Compound  Space group  Case  Functional  Result  observed
InP  -  -0.75% uniaxial strain along [001]  GFN1-xTB (tight binding)  cell volume per atom 26.6 Å3/atom  unstrained InP (F-43m): volume = 25.03 Å³/atom (diffraction)
cubic BAs  F-43m  at 12 GPa  PBE+D3(BJ)  cell volume per atom 12.6 Å3/atom  BAs (F-43m) at ambient pressure: volume = 13.63 Å³/atom (diffraction)
WMoNSi  Pmm2, no. 25  -  SevenNet-0 (machine-learned potential)  lowest zone-center optical phonon frequency (negative if imaginary) 86.07 cm^-1  -
3R-CaGe2  R-3m, no. 166  -  PET-OMAD-S (machine-learned potential)  cell volume per atom 23.4 Å3/atom  -
antifluorite Na2Te  -  -2.4% biaxial strain in the (001) plane, other dimensions held  DFT (PBEsol)  directional harmonic mean hole mass ⟨1/mh*⟩⁻¹ 0.608 m0; total energy per atom referenced to zero strain 7.349 meV per atom; average in-plane stress (tensile positive) -1.272 GPa  -
cubic CdS  F-43m, no. 216  -1% biaxial strain in the (111) plane  DFT-LDA  cell volume per atom 24.1 Å3/atom  unstrained CdS (F-43m): volume = 24.81 Å³/atom (diffraction)
AlN  -  -3% uniaxial strain along [1-100]  PET-MAD-S 1.6 (machine-learned potential)  κl,avg (300 K) 298.4 W/m·K; κ_lat ⊥ c at 300 K 302.6 W/m·K; lattice thermal conductivity κL along c at 300 K 289.8 W/m·K; average lattice thermal conductivity of the isotopically pure crystal at 300 K 298.7 W/m·K  unstrained AlN (2H, P63mc): thermal conductivity = 2.85 W/(cm K); unstrained AlN (P63mc): thermal conductivity = 180 W/(m K) (ceramic, sintered); unstrained AlN (wurtzite, P63mc): thermal conductivity = 2.85 W/(cm K) (300 K, highest measured value)
TaTiRu2  P4/mmm, no. 123  -  DFT (r2SCAN)  cell volume per atom 15.0 Å3/atom  -
ZrHf3C4  Pmmm  on the lattice of ZrTa3C4  MS2  mean density of states in a window of roughly ±0.2 eV centred on EF 0.129 states/eV per atom  -
Ta3Au  Fm-3m, no. 225  -  DFT (PBEsol)  crystallographic density Dx 17.70 g cm⁻³; average nearest-neighbor distance 2.825 Å; lattice parameter a 6.524 Å; mean Ta–neighbor distance (8 nearest neighbors) 2.825 Å; mean Au–neighbor distance (8 nearest neighbors) 2.825 Å  -
Na3As-type Li3P  -  +1% biaxial strain in the (11-20) plane  DFT-LDA  directional harmonic mean hole mass ⟨1/mh*⟩⁻¹ 0.616 m0  -
L1₁-ordered PtCu  -  at 3 GPa  DFT (r2SCAN)  lattice parameter a 2.704 Å; lattice constant c 12.76 Å; crystallographic density Dx 15.95 g cm⁻³; average nearest-neighbor distance 2.638 Å; shortest bond length from Cu to its first coordination sphere 2.638 Å; distance from Cu to its farthest first-shell neighbor 2.704 Å  PtCu (L1_1 (rhombohedral, ordered), R-3m) at ambient pressure: a = 2.7, c = 12.9 Å; PtCu (rhombohedral mineral, R-3m) at ambient pressure: density = 15.63 g/cm³ (calculated from X-ray cell)
CuAu-ordered GaAlN2  P-4m2, no. 115  -  DFT-LDA  me* 0.28 m0  -
NaTaN2  R-3m  -  SCAN  me* 0.61 m0  -
TaNbC2  P-6m2  -  DFT (PBEsol)  ΔHf -0.44 eV/atom  -
LuPd3  Pm-3m, no. 221  -  DFT (PBEsol)  crystallographic density Dx 12.63 g cm⁻³; average nearest-neighbor distance 2.843 Å; lattice parameter a 4.020 Å; average distance from the Lu site to its 12 nearest neighbors 2.843 Å  a = 4.036 Å (diffraction)